r2SCAN gives TaNb3Pt [No. 65] a density of 12.50 g/cc, an average nearest-neighbor distance ⟨dNN⟩ of 2.778 Å, a unit cell dimension a of 4.387 Å, a b-axis length of 22.58 Å, a unit-cell edge length c of 3.513 Å and a mean bond length at the Ta site for 14-fold coordination of 3.064 Å.

r2SCAN predicts that HgBeZn2S4 [No. 160] has a density of 4.948 g/cc, an average nearest-neighbor distance ⟨dNN⟩ of 2.266 Å, a unit cell dimension a of 3.784 Å, a unit-cell edge length c of 38.05 Å and an average Hg-site bond length (4 nearest neighbors) of 2.516 Å.

r2SCAN predicts that MoAlSi [No. 43] has a density of 5.894 g/cc, an average nearest-neighbor distance ⟨dNN⟩ of 2.567 Å, a unit cell dimension a of 4.744 Å, a b-axis length of 8.730 Å, a unit-cell edge length c of 8.218 Å and an average Mo-site bond length (10 nearest neighbors) of 2.678 Å.

r2SCAN gives CsZnTlF4 [No. 107] a density of 6.227 g/cc, an average nearest-neighbor distance ⟨dNN⟩ of 2.260 Å, a unit cell dimension a of 4.179 Å, a unit-cell edge length c of 14.62 Å and an average Zn-site bond length (6 nearest neighbors) of 2.048 Å.

r2SCAN+D3(BJ) gives Pt3S5O [No. 146] a density of 8.063 g/cc, an average nearest-neighbor distance ⟨dNN⟩ of 2.269 Å, a unit cell dimension a of 6.013 Å, a unit-cell edge length c of 15.03 Å, a mean bond length at the O site for 3-fold coordination of 2.157 Å and a mean bond length at the S site for 3-fold coordination of 2.363 Å.

r2SCAN predicts that AlVO4 [No. 63] has a density of 3.652 g/cc, an average nearest-neighbor distance ⟨dNN⟩ of 1.735 Å, a unit cell dimension a of 5.497 Å, a b-axis length of 8.066 Å, a unit-cell edge length c of 5.822 Å and an average Al-site bond length (6 nearest neighbors) of 1.916 Å.

r2SCAN predicts that Sr3SeTe2 [Immm] has a density of 4.668 g/cc, an average nearest-neighbor distance ⟨dNN⟩ of 3.236 Å, a unit cell dimension a of 4.627 Å, a b-axis length of 6.584 Å, a unit-cell edge length c of 13.94 Å and an average Sr-site bond length (6 nearest neighbors) of 3.285 Å.

r2SCAN predicts that BaAgBiS3 [No. 11] has a density of 5.764 g/cc, an average nearest-neighbor distance ⟨dNN⟩ of 2.763 Å, a unit cell dimension a of 8.555 Å, a b-axis length of 4.174 Å, a unit-cell edge length c of 9.200 Å and a conventional unit-cell parameter β of 105.1 degrees.

r2SCAN predicts that SrRuIrAs2 [No. 119] has a density of 8.736 g/cc, an average nearest-neighbor distance ⟨dNN⟩ of 2.619 Å, a unit cell dimension a of 4.109 Å, a unit-cell edge length c of 11.95 Å and an average Sr-site bond length (22 nearest neighbors) of 3.677 Å.

r2SCAN predicts that NiMgGe [No. 129] has a density of 5.535 g/cc, an average nearest-neighbor distance ⟨dNN⟩ of 2.515 Å, a unit cell dimension a of 3.921 Å, a unit-cell edge length c of 6.075 Å and an average Mg-site bond length (10 nearest neighbors) of 2.838 Å.

r2SCAN predicts that scheelite-type YVO4 [No. 88] has a density of 4.781 g/cc, an average nearest-neighbor distance ⟨dNN⟩ of 1.827 Å, a unit cell dimension a of 5.028 Å, a unit-cell edge length c of 11.20 Å and an average Y-site bond length (8 nearest neighbors) of 2.368 Å. In the lab, it shows a = 5.032, c = 11.233 Å (powder, synchrotron X-ray diffraction). In the lab, YVO4 (I41/amd) shows a density of 4.22 g/cm³ (298 K).

r2SCAN predicts that ordered W0.5Mo0.5Ru [No. 123] has a density of 13.66 g/cc, an average nearest-neighbor distance ⟨dNN⟩ of 2.734 Å, a unit cell dimension a of 2.772 Å, a unit-cell edge length c of 7.624 Å and an average Ru-site bond length (12 nearest neighbors) of 2.747 Å.

r2SCAN gives CuAgMnSnSe4 [I-4] a density of 5.426 g/cc, an average nearest-neighbor distance ⟨dNN⟩ of 2.476 Å, a unit cell dimension a of 5.885 Å, a unit-cell edge length c of 11.68 Å and an average Mn-site bond length (4 nearest neighbors) of 2.555 Å.

r2SCAN predicts that NaCd2GaSe4 [No. 82] has a density of 4.720 g/cc, an average nearest-neighbor distance ⟨dNN⟩ of 2.527 Å, a unit cell dimension a of 6.003 Å, a unit-cell edge length c of 12.37 Å and an average Na-site bond length (4 nearest neighbors) of 2.760 Å.

r2SCAN gives ordered Mg0.25Hg0.75O [No. 65] a density of 10.72 g/cc, an average nearest-neighbor distance ⟨dNN⟩ of 2.221 Å, a unit cell dimension a of 6.441 Å, a b-axis length of 10.17 Å, a unit-cell edge length c of 3.264 Å and a mean bond length at the Hg site for 6-fold coordination of 2.459 Å.

r2SCAN predicts that Ta3NbAl4 [Pm] has a density of 9.287 g/cc, an average nearest-neighbor distance ⟨dNN⟩ of 2.743 Å, a unit cell dimension a of 5.211 Å, a b-axis length of 4.625 Å, a unit-cell edge length c of 5.519 Å and a conventional unit-cell parameter β of 91.44 degrees.

HSE06 predicts that CdMg3ZnSTe4 [No. 8] has a density of 4.279 g/cc, an average nearest-neighbor distance ⟨dNN⟩ of 2.619 Å, a unit cell dimension a of 23.03 Å, a b-axis length of 4.430 Å, a unit-cell edge length c of 6.265 Å and a conventional unit-cell parameter β of 105.6 degrees.

r2SCAN gives MgLaScZrO [Pmmm] a density of 5.044 g/cc, an average nearest-neighbor distance ⟨dNN⟩ of 2.493 Å, a mean bond length at the Sc site for 2-fold coordination of 2.199 Å and a mean bond length at the La site for 2-fold coordination of 2.529 Å.

r2SCAN predicts that GaAl4P4Bi [No. 160] has a density of 3.779 g/cc, an average nearest-neighbor distance ⟨dNN⟩ of 2.399 Å, a unit cell dimension a of 3.976 Å, a unit-cell edge length c of 49.16 Å and an average Bi-site bond length (4 nearest neighbors) of 2.637 Å.

HSE06 predicts that Cs2CdZn2O4 [No. 12] has a density of 5.946 g/cc, an average nearest-neighbor distance ⟨dNN⟩ of 2.245 Å, a unit cell dimension a of 14.41 Å, a b-axis length of 3.466 Å, a unit-cell edge length c of 6.648 Å and a conventional unit-cell parameter β of 105.5 degrees.

r2SCAN gives HfGa2 [No. 63] a density of 9.921 g/cc, an average nearest-neighbor distance ⟨dNN⟩ of 2.721 Å, a unit cell dimension a of 3.983 Å, a b-axis length of 14.12 Å, a unit-cell edge length c of 3.786 Å and an average distance from the Ga site to its first coordination shell of 2.803 Å.

r2SCAN+rVV10 predicts that Ca3Bi2Se6 [No. 166] has a density of 5.580 g/cc, an average nearest-neighbor distance ⟨dNN⟩ of 2.911 Å, a unit cell dimension a of 4.166 Å, a unit-cell edge length c of 60.11 Å and an average Ca-site bond length (6 nearest neighbors) of 2.947 Å.

r2SCAN gives MgHg2SSe2 [Cmc21] a density of 6.282 g/cc, an average nearest-neighbor distance ⟨dNN⟩ of 2.536 Å, a unit cell dimension a of 12.76 Å, a b-axis length of 7.344 Å, a unit-cell edge length c of 6.945 Å and an average Mg-site bond length (4 nearest neighbors) of 2.515 Å.

r2SCAN gives V2Cu2C [R-3m] a density of 6.956 g/cc, an average nearest-neighbor distance ⟨dNN⟩ of 2.195 Å, a unit cell dimension a of 2.834 Å, a unit-cell edge length c of 24.80 Å and an average Cu-site bond length (12 nearest neighbors) of 2.701 Å.